formula; symmetry; case; theory; result; measured
PtSe2; R-3m; at 300 K; r2SCAN+rVV10; "κL along a 87 W/(m K); b-axis lattice thermal conductivity 87 W/(m K); c-axis phonon thermal conductivity kph 2.4 W/(m K)"; PtSe2 (P-3m1): thermal conductivity 39.3 W/(m K) (in the basal plane, 119 nm thick flake, from Eg mode, optothermal Raman), thermal conductivity 4.6 W/(m K) (give or take 0.7, along c, at room temperature, by frequency-domain thermoreflectance, on a bulk crystal)
ordered CdTe0.5Se0.25S0.25; I-42m, No. 121; at T = 300 K; r2SCAN+rVV10; "phonon thermal conductivity 3.3 W/(m K); lattice thermal conductivity without isotope scattering 3.3 W/(m K); κL at 100 nm grain size 1.7 W/(m K); thermal diffusivity of the lattice 2.5 mm²/s; volumetric heat capacity at constant volume 1.31 MJ/(m³ K); mode-heat-capacity-weighted average anharmonic linewidth as a percentage of frequency 2.8"; -
CaRh2O4; Pnma, No. 62; at T = 600 K; r2SCAN meta-GGA; "κL along a 3.5 W/(m K); b-axis lattice thermal conductivity 10 W/(m K); c-axis phonon thermal conductivity kph 4.8 W/(m K)"; -
CdSiAsP; Cc; at 300 K; r2SCAN meta-GGA; "κL along a 10 W/(m K); b-axis lattice thermal conductivity 8.6 W/(m K); c-axis phonon thermal conductivity kph 10 W/(m K)"; -
K2Li2USe4; C2/m; at 300 K; r2SCAN+rVV10; "phonon thermal conductivity 2.1 W/(m K); lattice thermal conductivity without isotope scattering 2.1 W/(m K); κL at 100 nm grain size 1.6 W/(m K); thermal diffusivity of the lattice 1.4 mm²/s; volumetric heat capacity at constant volume 1.49 MJ/(m³ K); mode-heat-capacity-weighted average anharmonic linewidth as a percentage of frequency 1.6"; -
Ca4CeN4; C2/m, No. 12; at T = 300 K; r2SCAN meta-GGA; "phonon thermal conductivity 4.4 W/(m K); lattice thermal conductivity without isotope scattering 4.4 W/(m K); κL at 100 nm grain size 3.1 W/(m K); thermal diffusivity of the lattice 2.2 mm²/s; volumetric heat capacity at constant volume 2.01 MJ/(m³ K); mode-heat-capacity-weighted average anharmonic linewidth as a percentage of frequency 3.1"; -
Ba2YAuO6; Fm-3m, No. 225; at T = 300 K; r2SCAN meta-GGA; "phonon thermal conductivity 5.3 W/(m K); lattice thermal conductivity without isotope scattering 5.3 W/(m K); κL at 100 nm grain size 4.2 W/(m K); thermal diffusivity of the lattice 2.3 mm²/s; volumetric heat capacity at constant volume 2.31 MJ/(m³ K); mode-heat-capacity-weighted average anharmonic linewidth as a percentage of frequency 1.7"; -
AgCuInGaTe4; I-4; at 300 K; r2SCAN+rVV10; "κL along a 3.7 W/(m K); b-axis lattice thermal conductivity 3.7 W/(m K); c-axis phonon thermal conductivity kph 3.3 W/(m K)"; -
PtSn3S8; R-3m; at 600 K; r2SCAN+rVV10; "κL along a 9.2 W/(m K); b-axis lattice thermal conductivity 9.2 W/(m K); c-axis phonon thermal conductivity kph 1.1 W/(m K)"; -
SrYAgSe2S; Cmcm, No. 63; at T = 300 K; r2SCAN meta-GGA; "κL along a 2.2 W/(m K); b-axis lattice thermal conductivity 1.1 W/(m K); c-axis phonon thermal conductivity kph 1.4 W/(m K)"; -
ZnGaAlO4; Imma, No. 74; at T = 600 K; r2SCAN meta-GGA; "phonon thermal conductivity 10 W/(m K); lattice thermal conductivity without isotope scattering 10 W/(m K); κL at 100 nm grain size 6.6 W/(m K); thermal diffusivity of the lattice 2.7 mm²/s; volumetric heat capacity at constant volume 3.83 MJ/(m³ K); mode-heat-capacity-weighted average anharmonic linewidth as a percentage of frequency 2.8"; -
La2Fe2S5; Cmc21, No. 36; at T = 300 K; r2SCAN meta-GGA; "κL along a 0.93 W/(m K); b-axis lattice thermal conductivity 0.82 W/(m K); c-axis phonon thermal conductivity kph 0.72 W/(m K)"; -
CoCO3; Pnma, No. 62; at T = 600 K; r2SCAN+U; "κL along a 3.2 W/(m K); b-axis lattice thermal conductivity 3.7 W/(m K); c-axis phonon thermal conductivity kph 3.1 W/(m K)"; -
Al2WO6; P-31m, No. 162; at T = 300 K; r2SCAN meta-GGA; "κL along a 21 W/(m K); b-axis lattice thermal conductivity 21 W/(m K); c-axis phonon thermal conductivity kph 26 W/(m K)"; -
Ba3Te2O9; R-3c, No. 167; at T = 300 K; r2SCAN meta-GGA; "phonon thermal conductivity 1.0 W/(m K); lattice thermal conductivity without isotope scattering 1.0 W/(m K); κL at 100 nm grain size 0.97 W/(m K); thermal diffusivity of the lattice 0.47 mm²/s; volumetric heat capacity at constant volume 2.15 MJ/(m³ K); mode-heat-capacity-weighted average anharmonic linewidth as a percentage of frequency 4.1"; -
Ca2CuRuO6; P21/c, No. 14; at T = 300 K; r2SCAN meta-GGA; "phonon thermal conductivity 4.7 W/(m K); lattice thermal conductivity without isotope scattering 4.7 W/(m K); κL at 100 nm grain size 3.6 W/(m K); thermal diffusivity of the lattice 1.6 mm²/s; volumetric heat capacity at constant volume 2.99 MJ/(m³ K); mode-heat-capacity-weighted average anharmonic linewidth as a percentage of frequency 2.6"; -